Calculated properties

alpha-BeBr2 (uniaxial strain ∥ [001]: -1.2%) was studied in PBE+D3(BJ) (remark: without LO-TO splitting), where its top optical phonon equals 595 cm-1. Experimentally, unstrained BeBr2 (Ibam) has a highest zone-centre phonon of 585 cm⁻¹ (powder, Raman spectroscopy). rhombohedral InNaSe2 (#166) (uniaxial strain ∥ [1-100]: +2.4%) was studied in revPBE+D3(BJ) (remark: without LO-TO splitting), where its top optical phonon equals 214 cm-1. Within PET-OMAD-S (machine-learned potential), tetragonal Br8Ca5Cl2 (#85) (remark: without LO-TO splitting) is found to have a top optical phonon of 224 cm-1. monoclinic LuO4Ta (#13) was studied in DFT-r2SCAN (remark: without LO-TO splitting), where its top optical phonon equals 821 cm-1. A sheet of NbWS4 was studied in GFN1-xTB (tight binding) (remark: without LO-TO splitting), where its top optical phonon equals 412 cm-1. Within PET-OMAD-S (machine-learned potential), trigonal PdTe2 (#164) (remark: without LO-TO splitting) is found to have a top optical phonon of 179 cm-1. Within MACE-MPA-0 (machine-learned potential), trigonal Au3KO2 (#164) (remark: doubtful: it relaxed to a cell whose proportions differ from the given one's by over 8%; without LO-TO splitting) is found to have a top optical phonon of 466 cm-1. Within MACE-MPA-0+D3(BJ) (machine-learned potential), trigonal HfSSe (#156) ((0001) biaxial strain, ε = -0.5%) (remark: without LO-TO splitting) is found to have a top optical phonon of 311 cm-1. Within MACE-MPA-0 (machine-learned potential), orthorhombic SiSn (#51) (remark: without LO-TO splitting) is found to have a top optical phonon of 384 cm-1. Within DFT-r2SCAN, orthorhombic As2GaIn2Sb (#44) (remark: without LO-TO splitting) is found to have a top optical phonon of 248 cm-1. tetragonal Ba2O6SnZr (#123) ((001) biaxial strain, ε = +1.2%) was studied in DFT-PBEsol (remark: without LO-TO splitting), where its top optical phonon equals 729 cm-1. Within PET-OMat-S (machine-learned potential), hexagonal AsAuCa (#194) ((10-10) biaxial strain, ε = +1%) (remark: without LO-TO splitting) is found to have a top optical phonon of 199 cm-1. cubic C12Th (#225) was studied in DFT-PBEsol (remark: without LO-TO splitting), where its top optical phonon equals 982 cm-1. marcasite-type As2Ru (uniaxial ε_[010] = +1.5%, ε⊥ = 0) was studied in SevenNet-l3i5 (machine-learned potential) (remark: without LO-TO splitting), where its top optical phonon equals 284 cm-1. B2 AlRu was studied in SevenNet-0 (machine-learned potential) (remark: without LO-TO splitting), where its top optical phonon equals 196 cm-1. Within MACE-MPA-0 (machine-learned potential), SnSe2 (I-42d) (remark: doubtful: it relaxed to a cell whose proportions differ from the given one's by over 8%; without LO-TO splitting) is found to have a top optical phonon of 209 cm-1. Within PET-OMAD-S (machine-learned potential), CaHfCd2Sn4 (P4/mmm) (remark: without LO-TO splitting) is found to have a top optical phonon of 194 cm-1. Within EAM (force field), Mo3Co (P4/mmm) (remark: without LO-TO splitting) is found to have a top optical phonon of 279 cm-1. hexagonal AlCOTl (#186) was studied in MACE-MPA-0 (machine-learned potential) (remark: without LO-TO splitting), where its top optical phonon equals 578 cm-1. B1 OZn was studied in DFT-PBEsol (remark: without LO-TO splitting), where its top optical phonon equals 236 cm-1. Experiment gives OZn (P63mc) a highest zone-centre phonon of 552 cm⁻¹ (the silent B1 mode, at 10 K, by inelastic neutron scattering, on a single crystal). Within EAM (force field), trigonal Al10MoW (#149) (remark: without LO-TO splitting) is found to have a top optical phonon of 280 cm-1. Within DFT-PBE, cubic BaTiO3 (Pm-3m) (at 4 GPa) (remark: without LO-TO splitting) is found to have a top optical phonon of 465 cm-1. Experimentally, BaTiO3 (P4mm) at ambient pressure has a highest zone-centre phonon of 515 cm⁻¹ (single crystal, Raman). Within PET-OMAD-S (machine-learned potential), orthorhombic Si5Sn (#44) ((001) biaxial strain, ε = -2%) (remark: without LO-TO splitting) is found to have a top optical phonon of 500 cm-1. tetragonal C2HfTa (#123) was studied in DFT-PBEsol (remark: without LO-TO splitting), where its top optical phonon equals 640 cm-1.